Calculated properties

compound	space group	case	method	remark	maximum zone-center phonon frequency (no LO-TO splitting) [cm-1]	lab value
cubic SrF2	Fm-3m	-	WC	without LO-TO splitting	284	highest zone-centre phonon 383 cm⁻¹ (fluorite, 300 K)
Ba2ScTaO6	P4/mmm	on the lattice of Ba2AlTaO6	GGA-PBEsol	without LO-TO splitting	861	-
Ga4Al2N3As3	P3m1	-	SevenNet-l3i5 (machine-learned potential)	without LO-TO splitting	556	-
GeS	R3m	-	GGA-PBEsol	doubtful; without LO-TO splitting	149	-
alpha-Mg3Bi2	P-3m1	-	PET-OMAD-S (machine-learned potential)	without LO-TO splitting	223	-
ScTaO4	P-4m2	-	SevenNet-l3i5 (machine-learned potential)	without LO-TO splitting	672	-
Hf2ZrMoN4	P2/m	-	PET-OMat-S (machine-learned potential)	without LO-TO splitting	546	-
In2AlP2As	P3m1	-	GFN1-xTB (tight binding)	without LO-TO splitting	364	-
Zr2Ag	I4/mmm	-	GGA-PBE	without LO-TO splitting	193	-
Mn2FeCoNi12	Pmmm	-	PET-OMat-S (machine-learned potential)	without LO-TO splitting	281	-
SrAl2ZrO6	R32	-	rigid-ion Morse (force field)	without LO-TO splitting	903	-
FeBiBr	Pmn21	-	SevenNet-l3i5 (machine-learned potential)	without LO-TO splitting	255	-
KYS2	R-3m	-1.5% uniaxial deformation along [1-100]	GGA-PBE	without LO-TO splitting	267	-
CoRuAl2	P4/mmm	-	GGA-PBEsol	without LO-TO splitting	387	-
PbS	-	sheet	GGA-PBEsol	without LO-TO splitting	269	-
GdScFe4	F-43m	-	SevenNet-0 (machine-learned potential)	without LO-TO splitting	266	-
BaYSiH	P-6m2	-	PET-OMat-S (machine-learned potential)	without LO-TO splitting	679	-
ordered Al0.75Ga0.25N	Pm-3m	at 6 gigapascals	PET-OMat-S (machine-learned potential)	without LO-TO splitting	680	-
ZrTaN2	P-3m1	-	PET-OMat-S (machine-learned potential)	without LO-TO splitting	515	-
Pb2HfZrO6	Fm-3m	-	GGA-PBE	without LO-TO splitting	811	-
Cu2InScO4	P-3m1	-	r²SCAN	without LO-TO splitting	737	-
NbAs	I41md	ε_biax = -1.2% in the (001) plane	CHGNet 0.3.0 (machine-learned potential)	without LO-TO splitting	178	NbAs (I41md): highest zone-centre phonon 268 cm⁻¹ (at room temperature, by Raman spectroscopy, on a single crystal)
L10 FePt	P4/mmm	-	GGA-PBEsol	without LO-TO splitting	239	-
Hf2Nb3CN4	Cm	-	PET-MAD-S 1.6 (machine-learned potential)	without LO-TO splitting	646	-
BaPbHf2S6	P4/mmm	-	MACE-MPA-0 (machine-learned potential)	without LO-TO splitting	394	-
hexagonal CdTe	-	ε_biax = +0.5% in the (0001) plane	Stillinger-Weber (force field)	without LO-TO splitting	203	unstrained CdTe (F-43m): highest zone-centre phonon 141 cm⁻¹ (Raman scattering)
hexagonal La2O3	P-3m1	-	GGA-PBEsol	without LO-TO splitting	439	highest zone-centre phonon 408 cm⁻¹ (single crystal, Raman spectroscopy)
rhombohedral Bi2Se3	R-3m	at 3 gigapascals	MACE-MPA-0+D3(BJ) (machine-learned potential)	without LO-TO splitting	204	Bi2Se3 (R-3m) at ambient pressure: highest zone-centre phonon 172.5 cm⁻¹ (Raman)
HfZrTiO6	P3m1	-	GGA-PBE	without LO-TO splitting	608	-
MgY2H8	-	freestanding sheet	GGA-PBEsol	without LO-TO splitting	1717	-
RbPbI3	Cmcm	-	GGA-PBEsol	without LO-TO splitting	108	-
ordered Si0.5Ge0.5	P3m1	-0.75% uniaxial deformation along [0001]	PET-OMat-S (machine-learned potential)	without LO-TO splitting	472	Si0.5Ge0.5 (diamond-type random alloy, Fd-3m): highest zone-centre phonon 490 cm⁻¹ (film, 300 K, Raman scattering)